DFT results

With DFT-PBEsol, we obtain for Hf3TiC4 in Cmmm a cell volume per atom of 11.7 Å3/atom. Calculations on Lu$_{2}$Pt$_{2}$Al in Immm with DFT-r2SCAN yield a cell volume per atom of 19.7 Å3/atom. With DFT-r2SCAN, we obtain for Ti$_{6}$CoSe$_{2}$ in P$\bar{6}$2m a cell volume per atom of 15.4 Å3/atom. With DFT (LDA), we obtain for β1-Cu$_{3}$Al in Fm$\bar{3}$m a cell volume per atom of 11.5 Å3/atom. With rVV10, we obtain for Nb$_{3}$Te$_{2}$ in I4/mmm (-2% biaxial strain in the (001) plane) a cell volume per atom of 22.7 Å3/atom. Calculations on Mg2Hg3Se3Te2 in R3m (-1.5% biaxial strain in the (0001) plane) with DFT-r2SCAN yield a cell volume per atom of 30.2 Å3/atom. In the lab, KH2N (P21/m) shows a volume of 13.86 Å³/atom (diffraction). With PET-OMAD-S (machine-learned potential), we obtain for KH$_{2}$N in Cm a cell volume per atom of 13.3 Å3/atom. With r2SCAN+rVV10, we obtain for CdZn5Se6 in R3m a cell volume per atom of 23.4 Å3/atom. Calculations on TaW2ReP4 in P-6m2 with PET-OMat-S (machine-learned potential) yield a cell volume per atom of 14.8 Å3/atom. With DFT-HSE06, we obtain for RbKO$_{6}$ in C2/m a cell volume per atom of 17.9 Å3/atom. In experiments on unstrained BaTiO3 (R3m), the volume is 12.83 Å³/atom (diffraction). Calculations on rhombohedral barium titanate (+0.5% uniaxial strain along [11-20]) with PET-OMat-S (machine-learned potential) yield a cell volume per atom of 13.6 Å3/atom. With DFT-r2SCAN, we obtain for HfRuIrAl in F-43m a cell volume per atom of 15.2 Å3/atom.